Calculated properties

formula	symmetry	experiment	method	result
Sr$_5$Ti$_2$N$_6$	P$\bar{1}$, No. 2	-	r²SCAN	rate of change of the band gap with pressure 51.0 meV/GPa; calculated slope of E$_g$ versus the natural logarithm of volume -4.02 eV; calculated slope of the minimum direct gap vs. ln(V/V$_0$) -4.06 eV; bulk modulus B 78.8 GPa
Sr$_3$Te$_2$O$_9$	P6$_3$/mmc, No. 194	-	r²SCAN	rate of change of the band gap with pressure 35.8 meV/GPa; calculated slope of E$_g$ versus the natural logarithm of volume -2.87 eV; calculated slope of the minimum direct gap vs. ln(V/V$_0$) -2.87 eV; bulk modulus B 80.3 GPa
Y$_2$SnF$_8$	C2/m, No. 12	-	r²SCAN	rate of change of the band gap with pressure 39.7 meV/GPa; calculated slope of E$_g$ versus the natural logarithm of volume -2.57 eV; calculated slope of the minimum direct gap vs. ln(V/V$_0$) -0.40 eV; bulk modulus B 64.6 GPa
C$_{12}$H$_{28}$O$_4$P$_2$PtS$_4$	P$\bar{1}$, No. 2	-	r2SCAN+rVV10	rate of change of the band gap with pressure 138 meV/GPa; calculated slope of E$_g$ versus the natural logarithm of volume -1.26 eV; calculated slope of the minimum direct gap vs. ln(V/V$_0$) -0.80 eV; bulk modulus B 9.1 GPa
GaN	P4$_2$/mnm, No. 136	GaN (P63mc): pressure slope of the gap 42 meV/GPa; GaN (wurtzite, P63mc): bulk modulus 210 GPa (300 K, adiabatic, from the measured elastic constants)	r²SCAN	rate of change of the band gap with pressure 33.9 meV/GPa; calculated slope of E$_g$ versus the natural logarithm of volume -6.20 eV; calculated slope of the minimum direct gap vs. ln(V/V$_0$) -6.15 eV; bulk modulus B 183 GPa
Mn$_2$SiO$_4$ olivine	-	bulk modulus 128.8 GPa (ultrasonic resonance)	r2SCAN+U	rate of change of the band gap with pressure 13.3 meV/GPa; calculated slope of E$_g$ versus the natural logarithm of volume -1.68 eV; calculated slope of the minimum direct gap vs. ln(V/V$_0$) -1.72 eV; fractional change in magnetic moment per fractional change in volume 0.07; bulk modulus B 127 GPa
C$_{20}$H$_{22}$N$_2$O$_{10}$	P$\bar{1}$, No. 2	-	r2SCAN+rVV10	rate of change of the band gap with pressure -65.5 meV/GPa; calculated slope of E$_g$ versus the natural logarithm of volume 0.92 eV; calculated slope of the minimum direct gap vs. ln(V/V$_0$) 0.36 eV; bulk modulus B 14.1 GPa
Sr$_5$Ca$_3$Mn$_5$Ti$_3$O$_{24}$	P1, No. 1	-	r2SCAN+U	rate of change of the band gap with pressure 21.2 meV/GPa; calculated slope of E$_g$ versus the natural logarithm of volume -3.94 eV; calculated slope of the minimum direct gap vs. ln(V/V$_0$) -3.84 eV; fractional change in magnetic moment per fractional change in volume 0.51; bulk modulus B 186 GPa
La$_3$SbN$_2$	Pmmn, No. 59	-	r²SCAN	rate of change of the band gap with pressure -32.6 meV/GPa; calculated slope of E$_g$ versus the natural logarithm of volume 2.20 eV; calculated slope of the minimum direct gap vs. ln(V/V$_0$) 2.20 eV; bulk modulus B 67.3 GPa
C$_7$H$_{11}$NO$_8$Sr	P$\bar{1}$, No. 2	-	r2SCAN+rVV10	rate of change of the band gap with pressure -26.5 meV/GPa; calculated slope of E$_g$ versus the natural logarithm of volume 0.73 eV; calculated slope of the minimum direct gap vs. ln(V/V$_0$) 0.65 eV; bulk modulus B 27.6 GPa
Li$_4$Ga$_3$Si$_3$O$_{12}$Br	P$\bar{4}$3n, No. 218	-	r²SCAN	rate of change of the band gap with pressure 74.3 meV/GPa; calculated slope of E$_g$ versus the natural logarithm of volume -4.39 eV; calculated slope of the minimum direct gap vs. ln(V/V$_0$) -4.51 eV; bulk modulus B 59.2 GPa
Zn$_2$TeO$_5$	C2/c, No. 15	-	r²SCAN	rate of change of the band gap with pressure 38.7 meV/GPa; calculated slope of E$_g$ versus the natural logarithm of volume -5.79 eV; calculated slope of the minimum direct gap vs. ln(V/V$_0$) -5.77 eV; bulk modulus B 150 GPa
Ba$_2$ScTaS$_6$	R$\bar{3}$m, No. 166	-	r²SCAN	rate of change of the band gap with pressure -47.6 meV/GPa; calculated slope of E$_g$ versus the natural logarithm of volume 2.78 eV; calculated slope of the minimum direct gap vs. ln(V/V$_0$) 2.78 eV; bulk modulus B 58.4 GPa
Cs$_2$CoI$_4$	Pnma, No. 62	-	r2SCAN+U+rVV10	rate of change of the band gap with pressure -118 meV/GPa; calculated slope of E$_g$ versus the natural logarithm of volume 1.41 eV; calculated slope of the minimum direct gap vs. ln(V/V$_0$) 1.41 eV; fractional change in magnetic moment per fractional change in volume 0.03; bulk modulus B 12.0 GPa
CrV$_2$O$_7$	Pa$\bar{3}$, No. 205	-	r2SCAN+U	rate of change of the band gap with pressure 20.8 meV/GPa; calculated slope of E$_g$ versus the natural logarithm of volume -1.16 eV; fractional change in magnetic moment per fractional change in volume 0.61; bulk modulus B 56.0 GPa
Rb$_2$PbCr$_2$O$_8$	R$\bar{3}$m, No. 166	-	r²SCAN	rate of change of the band gap with pressure 0.7 meV/GPa; calculated slope of E$_g$ versus the natural logarithm of volume -0.03 eV; calculated slope of the minimum direct gap vs. ln(V/V$_0$) 0.94 eV; bulk modulus B 43.1 GPa
orthorhombic Ag$_2$SO$_4$	-	-	r²SCAN	rate of change of the band gap with pressure 7.3 meV/GPa; calculated slope of E$_g$ versus the natural logarithm of volume -0.47 eV; calculated slope of the minimum direct gap vs. ln(V/V$_0$) -0.65 eV; bulk modulus B 64.7 GPa
Ca$_2$MgSn$_3$Te$_6$	C2/m, No. 12	-	r2SCAN+rVV10	rate of change of the band gap with pressure -93.4 meV/GPa; calculated slope of E$_g$ versus the natural logarithm of volume 4.06 eV; calculated slope of the minimum direct gap vs. ln(V/V$_0$) 1.54 eV; bulk modulus B 43.4 GPa
Mg2CoWO6	No. 146	-	r2SCAN+U	rate of change of the band gap with pressure -17.8 meV/GPa; calculated slope of E$_g$ versus the natural logarithm of volume 2.73 eV; calculated slope of the minimum direct gap vs. ln(V/V$_0$) 2.64 eV; fractional change in magnetic moment per fractional change in volume 0.05; bulk modulus B 154 GPa
Ni(IO3)2·2H2O	Pbca	-	r2SCAN+rVV10	rate of change of the band gap with pressure -113 meV/GPa; calculated slope of E$_g$ versus the natural logarithm of volume 3.17 eV; calculated slope of the minimum direct gap vs. ln(V/V$_0$) 3.17 eV; fractional change in magnetic moment per fractional change in volume -0.03; bulk modulus B 28.0 GPa
BiMgRuO6	P-31c	-	r²SCAN	rate of change of the band gap with pressure -7.9 meV/GPa; calculated slope of E$_g$ versus the natural logarithm of volume 0.88 eV; calculated slope of the minimum direct gap vs. ln(V/V$_0$) 1.33 eV; fractional change in magnetic moment per fractional change in volume 0.25; bulk modulus B 111 GPa
Be$_3$Mn$_4$Ge$_3$O$_{12}$S	P$\bar{4}$3n, No. 218	-	r2SCAN+U	rate of change of the band gap with pressure 8.0 meV/GPa; calculated slope of E$_g$ versus the natural logarithm of volume -0.90 eV; calculated slope of the minimum direct gap vs. ln(V/V$_0$) -0.88 eV; fractional change in magnetic moment per fractional change in volume 0.07; bulk modulus B 112 GPa
C$_{13}$H$_{19}$NO$_3$	P2$_1$, No. 4	-	r2SCAN+rVV10	rate of change of the band gap with pressure -129 meV/GPa; calculated slope of E$_g$ versus the natural logarithm of volume 1.76 eV; calculated slope of the minimum direct gap vs. ln(V/V$_0$) 1.40 eV; bulk modulus B 13.6 GPa
YBiS$_3$	P2$_1$/m, No. 11	-	r2SCAN+rVV10	rate of change of the band gap with pressure -134 meV/GPa; calculated slope of E$_g$ versus the natural logarithm of volume 3.75 eV; calculated slope of the minimum direct gap vs. ln(V/V$_0$) 6.05 eV; bulk modulus B 27.9 GPa
C$_4$H$_{14}$O$_6$P$_2$Sn	P2$_1$/c, No. 14	-	r2SCAN+rVV10	rate of change of the band gap with pressure 9.6 meV/GPa; calculated slope of E$_g$ versus the natural logarithm of volume -0.11 eV; calculated slope of the minimum direct gap vs. ln(V/V$_0$) -0.74 eV; bulk modulus B 11.7 GPa
BaC4O4	I4/mcm	-	r²SCAN	rate of change of the band gap with pressure 1.2 meV/GPa; calculated slope of E$_g$ versus the natural logarithm of volume -0.06 eV; calculated slope of the minimum direct gap vs. ln(V/V$_0$) -0.35 eV; bulk modulus B 51.2 GPa
NiCo$_2$O$_6$	C2/m, No. 12	-	r2SCAN+U+rVV10	rate of change of the band gap with pressure -41.6 meV/GPa; calculated slope of E$_g$ versus the natural logarithm of volume 2.00 eV; calculated slope of the minimum direct gap vs. ln(V/V$_0$) 2.41 eV; fractional change in magnetic moment per fractional change in volume 0.26; bulk modulus B 48.0 GPa
MgTiWO$_6$	P$\bar{3}$1c, No. 163	-	r²SCAN	rate of change of the band gap with pressure -7.1 meV/GPa; calculated slope of E$_g$ versus the natural logarithm of volume 0.92 eV; calculated slope of the minimum direct gap vs. ln(V/V$_0$) 0.39 eV; bulk modulus B 130 GPa
C$_5$H$_{15}$Cl$_2$NPW	P$\bar{1}$, No. 2	-	r2SCAN+rVV10	rate of change of the band gap with pressure -2.8 meV/GPa; calculated slope of E$_g$ versus the natural logarithm of volume 0.03 eV; calculated slope of the minimum direct gap vs. ln(V/V$_0$) -0.11 eV; bulk modulus B 11.5 GPa
AlTe$_2$	C2/m, No. 12	-	r2SCAN+rVV10	rate of change of the band gap with pressure -117 meV/GPa; calculated slope of E$_g$ versus the natural logarithm of volume 1.74 eV; calculated slope of the minimum direct gap vs. ln(V/V$_0$) 0.72 eV; bulk modulus B 14.9 GPa
Zn$_4$MnO$_5$	P3m1, No. 156	-	r2SCAN+U	rate of change of the band gap with pressure 1.1 meV/GPa; calculated slope of E$_g$ versus the natural logarithm of volume -0.16 eV; calculated slope of the minimum direct gap vs. ln(V/V$_0$) -0.21 eV; fractional change in magnetic moment per fractional change in volume 0.13; bulk modulus B 142 GPa
ordered Cd$_{0.5}$Zn$_{0.5}$O	Cm, No. 8	-	r²SCAN	rate of change of the band gap with pressure 11.2 meV/GPa; calculated slope of E$_g$ versus the natural logarithm of volume -1.46 eV; calculated slope of the minimum direct gap vs. ln(V/V$_0$) -1.46 eV; bulk modulus B 131 GPa